perovskite KMgF3 (Pm-3m); PBEsol (remark: without LO-TO splitting); maximum zone-center phonon frequency (no LO-TO splitting) 469 cm^-1 [measured: highest zone-centre phonon = 456.7 cm⁻¹ (single crystal, infrared reflectivity at room temperature)]
YGaN2 (P-4m2); LAK (remark: without LO-TO splitting); maximum zone-center phonon frequency (no LO-TO splitting) 608 cm^-1
AgCuAl (P3m1); PBEsol (remark: without LO-TO splitting); maximum zone-center phonon frequency (no LO-TO splitting) 295 cm^-1
B2NP (Amm2); PBE+D3(BJ) (remark: without LO-TO splitting); maximum zone-center phonon frequency (no LO-TO splitting) 1388 cm^-1
Heusler LiPd2Ge; PET-OMAD-S (machine-learned potential) (remark: without LO-TO splitting); maximum zone-center phonon frequency (no LO-TO splitting) 411 cm^-1
TiMoN (I41md); PBEsol (remark: without LO-TO splitting); maximum zone-center phonon frequency (no LO-TO splitting) 637 cm^-1
wurtzite BP, (0001) plane strained biaxially by +2%, remaining dimensions unchanged; PET-OMAD-S (machine-learned potential) (remark: without LO-TO splitting); maximum zone-center phonon frequency (no LO-TO splitting) 755 cm^-1 [measured: unstrained BP (zinc blende, F-43m): highest zone-centre phonon = 794 cm⁻¹ (300 K, Raman scattering)]
cubic CdF2, using the CaF2 cell parameters; LDA (remark: without LO-TO splitting); maximum zone-center phonon frequency (no LO-TO splitting) 320 cm^-1 [measured: unstrained CdF2 (Fm-3m): highest zone-centre phonon = 315 cm⁻¹ (300 K, Raman scattering)]